1. s-triazine (C₃H₃N₃) (R3̄c): r2SCAN+rVV10 net magnetic moment 0.0 μB per atom
2. K2ZnO2 (Ibam): DFT (r2SCAN) theoretical band gap 2.7 eV
3. Ac1 O4 Pa1 (R3̄m): hybrid DFT (HSE06) theoretical least direct gap 5.15 eV
4. Cl6 Mn1 Re1 (C2): r2SCAN+U largest atomic moment 4.48 μB, magnetisation 0.00 T, lead of parallel spins over the best other order -11 meV per magnetic atom
5. shandite-type Rh₃Pb₂S₂: DFT (r2SCAN) theoretical band gap 0.0 eV
6. Li2 Mn1 Sn1 (Fm3̄m): DFT-PBE theoretical band gap 0.0 eV
7. Ag2 O1 (Pmmm): DFT-PBE volume 15 Å³ per atom [observed: Ag2 O1 (Pn-3m): volume 17.98 Å³/atom (diffraction)]
8. Cu1 Li1 O2 (Fd3̄m): DFT (r2SCAN) theoretical least direct gap 1.41 eV
9. Mn3 Te4 Zn1 (I4̄2m): hybrid DFT (HSE06) theoretical least direct gap 2.79 eV
10. Cl5 Fe1 W1 (C2/m), element: W: PBEsol+U+V (U and V by linear response) largest moment of an atom by PBEsol+U+V 3.58 μB
11. Li2ZrF6 (P-31m): hybrid DFT (HSE06) theoretical least direct gap 9.13 eV
12. Ca1 H6 K1 La1 (P6̄): hybrid DFT (HSE06) theoretical least direct gap 4.35 eV
13. C2H4O2Se (P21): r2SCAN+D3 density 2.08 g/cm³
14. Rh9 Si5 Y4 (R3̄m): DFT (r2SCAN) volume 16 Å³ per atom
15. Ga1 Mo1 O3 (R32): r2SCAN+U+rVV10 net magnetic moment 0.0 μB per atom
16. BaCoSi2O6 (Fdd2): r2SCAN+U (remark: the magnetic order is undecided) largest atomic moment 2.48 μB, magnetisation 0.22 T, lead of parallel spins over the best other order 0.0 meV per magnetic atom